Simulation summary

| Compound | Space group | Case | experimental value | Functional | Remark | Result |
|---|---|---|---|---|---|---|
| scheelite LuVO4 | - | lanthanum-on-vanadium substitution, doped with 12.5% lanthanum | - | AM05+U | doubtful: the cell's symmetry or starting geometry may have kept it from a lower structure | maximum local spin moment 0.266 μB |
| EuAgP | P63/mmc, #194 | - | - | HSE06 hybrid DFT | - | N(E) within ~0.4 eV of EF 0.042 states/eV per atom; spin polarisation in the vicinity of the Fermi level 91.26 %; maximum local spin moment 6.957 μB |
| Sc2InGaN4 | Pmmm, #47 | - | - | HISS | - | calculated widest DOS gap near the Fermi level EF 1.904 eV; calculated energy gap between occupied and unoccupied states 1.904 eV |
| La3AlGa4SnO14 | P3, #143 | - | - | r2SCAN meta-GGA | - | average electron effective mass 0.43 mₑ |
| Ruddlesden-Popper Sr2TiO4 | I4/mmm | (001) surface, 18.8 Å film | - | HSEsol | - | IP 5.12 eV |
| Zr3Ru2Sn3 | P-62m, #189 | - | - | DFT (PBEsol) | - | N(E) within ~0.4 eV of EF 0.468 states/eV per atom |
| SiC | P42/mnm, #136 | - | SiC (β, F-43m): bulk modulus 220 GPa | PET-OMat-S (machine-learned potential) | - | compression modulus 190 GPa |
| K2CdO2 | Pbcn, #60 | (010) face, d_slab = 6.1 Å | - | DFT-LDA | doubtful: the cells may differ in a second way, such as a distortion that only some of them made, so their differences needn't come from the stated change | calculated lowest direct band-gap energy E_dir 0.970 eV |
| KTlO2 | R-3m, #166 | - | - | HISS | - | calculated lowest direct band-gap energy E_dir 2.873 eV |
| WMo2Se4Te2 | Cm | sheet, 2 layers | - | r2SCAN meta-GGA | doubtful | conduction band minimum below the vacuum level 4.59 eV |
| LaVO4 | P21/c | P substituting for O (site 2 of 4), 1 in 16 | - | r2SCAN meta-GGA | - | calculated energy gap between occupied and unoccupied states 0.743 eV |
| Ti2ZnAl | P4/mmm, #123 | (110) face, d_slab = 7.9 Å | - | MS1 | - | N(E) within ~0.2 eV of EF 1.123 states/eV per atom |
| Heusler MnCo2Si | Fm-3m, #225 | calcium-on-cobalt substitution, site fraction 1/16 | - | HSE06 hybrid DFT | - | N(E) within ~0.4 eV of EF 0.300 states/eV per atom; spin polarisation in the vicinity of the Fermi level -7.63 %; M_tot per cell 46.02 μB; maximum local spin moment 3.661 μB |
| Ti3FeAl3Si2 | P-62m, #189 | - | - | HSE06 hybrid DFT | - | N(E) within ~0.4 eV of EF 0.445 states/eV per atom |
| 2H-NbS2 | - | gadolinium-on-niobium substitution, site fraction 1/8 | - | AM05+U+SOC | doubtful | M_tot per cell 7.027 μB |
| Cd2SSe | R3m, #160 | - | - | r²SCAN+D3(BJ)-ATM | - | calculated widest DOS gap near the Fermi level EF 1.074 eV; calculated energy gap between occupied and unoccupied states 1.074 eV |
| Ag5Sn | - | (010) film, about 9 Å thick ({110} on the underlying cubic axes), with Au for the outermost Ag | - | DFT (PBEsol) | - | vacuum work function 4.77 eV |
| δ-WN | - | - | WN (phase not stated): Young's modulus 390 GPa (single crystal) | DFT (PBEsol) | - | N(E) within ~0.4 eV of EF 0.503 states/eV per atom; GH 174.2 GPa; Young's modulus (Voigt–Reuss–Hill average) 457.2 GPa; C11 681.0 GPa; C12 207.3 GPa; C13 289.4 GPa |
| LaRu4Cu3O12 | Im-3 | - | a = 7.475 Å (175 K, neutron powder diffraction) | r2SCAN meta-GGA | - | a 7.451 Å |
| FrMnBr3 | P63/mmc, #194 | sulfur-on-bromine substitution, site fraction 1/18 | - | r2SCAN meta-GGA | not the ground state | ΔE_sub 1.87 eV |
| WIr2Ga | P4/mmm, #123 | (110) face, d_slab = 10.0 Å | - | MS-PBEl | - | vacuum work function 4.71 eV |
| Zr4Nb2C3N3 | C2/m, #12 | - | - | r2SCAN meta-GGA | - | N(E) within ~0.4 eV of EF 0.248 states/eV per atom |
| Cs2PdH4 | P42/mnm, #136 | (100) face, d_slab = 12.2 Å | - | BEEF-vdW | doubtful: it includes the strain energy of another functional's geometry | surface formation energy 0.20 J m-2 |
| CsRbGd2Se4 | P2/m, #10 | - | - | DFT (PBEsol) | - | volumetric mass density 5.656 g/cm^3; ⟨dNN⟩ 3.032 Å; Rb–neighbour distance averaged over the 6 closest atoms 3.470 Å; Cs–neighbour distance averaged over the 6 closest atoms 3.484 Å |